Calculated properties

According to DFT (LDA), beryllium selenide (space group P-3m1, no. 164) has a V/N of 17.5 Å^3/atom.
At the DFT (LDA) level, ordered Sb2Se2Te0.5S0.5 (space group C2/m, no. 12) shows a V/N of 26.1 Å^3/atom.
According to PET-OMAD-S (machine-learned potential), Cu2Zn3 (space group Fdd2, no. 43) has a V/N of 12.6 Å^3/atom.
According to MACE-MPA-0 (machine-learned potential), TiAl2 (space group I41/amd) has a V/N of 15.8 Å^3/atom. As measured, TiAl2 (Cmmm) has a volume of 16.09 Å³/atom (diffraction).
According to MACE-MPA-0 (machine-learned potential), MnGaAl (space group Amm2, no. 38) has a V/N of 16.4 Å^3/atom.
At the r2SCAN+D3(BJ) level, InSiTe3 (space group P-31m, no. 162) shows a V/N of 31.3 Å^3/atom.
According to DFT (r2SCAN), NbCo3 (space group R-3m) has a V/N of 11.7 Å^3/atom.
At the DFT-PBEsol level, Al2B2PSb3 (space group P1) (remark: doubtful: it relaxed to a cell whose proportions differ from the given one's by over 8%) shows a V/N of 21.0 Å^3/atom.
At the r2SCAN+SOC level, Nb2Rh (space group I4/mcm) shows a V/N of 17.1 Å^3/atom.
At the DFT (r2SCAN) level, AgAu3In4Sn4 (space group P-43m) shows a V/N of 24.6 Å^3/atom.
At the r2SCAN+D3(BJ)-ATM level, Ca2ScCu9 (space group C2/m) shows a V/N of 15.0 Å^3/atom.
According to OFR2, ZrTi6SnSi3 (space group R3m, no. 160) has a V/N of 16.5 Å^3/atom.
At the DFT (r2SCAN) level, In2Al3P3S3 (space group Pmm2, no. 25) shows a V/N of 23.2 Å^3/atom.
At the SevenNet-l3i5 (machine-learned potential) level, Pd3RhNi (space group Cm) shows a V/N of 14.4 Å^3/atom.
According to DFT (r2SCAN), MoMn2Ga (space group Fm-3m, no. 225) (remark: doubtful) has a V/N of 14.4 Å^3/atom.
At the PET-OMat-S (machine-learned potential) level, Ga2STe2 (space group Cm, no. 8) shows a V/N of 30.1 Å^3/atom.
At the optPBE-vdW level, MgAu2Al (space group I4/mmm, no. 139) shows a V/N of 17.3 Å^3/atom.
At the DFT-PBEsol level, CaNi2Ga (space group P63/mmc, no. 194) shows a V/N of 17.4 Å^3/atom.
According to MACE-MPA-0 (machine-learned potential), HfTiMoC2N (space group Imm2) has a V/N of 10.9 Å^3/atom.
At the r2SCAN+D3(BJ) level, ScNbO4 (space group C2/m) shows a V/N of 13.6 Å^3/atom.
At the PET-OMAD-S (machine-learned potential) level, WS2O (space group P4/mmm) shows a V/N of 20.6 Å^3/atom.
According to r2SCAN+D3(BJ), HfTa2SnSe8 (space group P2/m) has a V/N of 24.6 Å^3/atom.
According to MACE-MPA-0+D3(BJ) (machine-learned potential), ordered LaTa0.5Nb0.5O4 (space group Cm, no. 8) has a V/N of 13.8 Å^3/atom.
At the SevenNet-l3i5 (machine-learned potential) level, cerium orthoniobate (space group C2/c, no. 15) shows a V/N of 13.6 Å^3/atom. In the lab, it shows a volume of 13.52 Å³/atom (diffraction).
According to DFT (r2SCAN), ZrPtGe (space group Pnma, no. 62) has a V/N of 17.1 Å^3/atom. When it is measured, the volume is 16.91 Å³/atom (295 K, diffraction).
At the DFT-PBEsol level, Mg3Cu2In2 (space group P2/m) shows a V/N of 18.6 Å^3/atom.
According to hybrid DFT (HSE06), SrSnS2 (space group Cm) has a V/N of 26.8 Å^3/atom.
At the MACE-MPA-0 (machine-learned potential) level, Y4CBi2 (space group Fmmm, no. 69) shows a V/N of 26.8 Å^3/atom.
At the Stillinger-Weber (force field) level, Zn6Se4TeS (space group C222, no. 21) shows a V/N of 23.3 Å^3/atom.
According to DFT-PBEsol, Hf2CrMn3 (space group R-3m, no. 166) has a V/N of 13.8 Å^3/atom.
At the DFT-PBEsol level, orthorhombic lanthanum orthotantalate shows a V/N of 13.5 Å^3/atom. In the lab, it shows a volume of 13.63 Å³/atom (diffraction).
According to DFT (r2SCAN), ordered In0.5Al0.5P0.25Sb0.75 (space group Cmm2, no. 35) has a V/N of 29.6 Å^3/atom.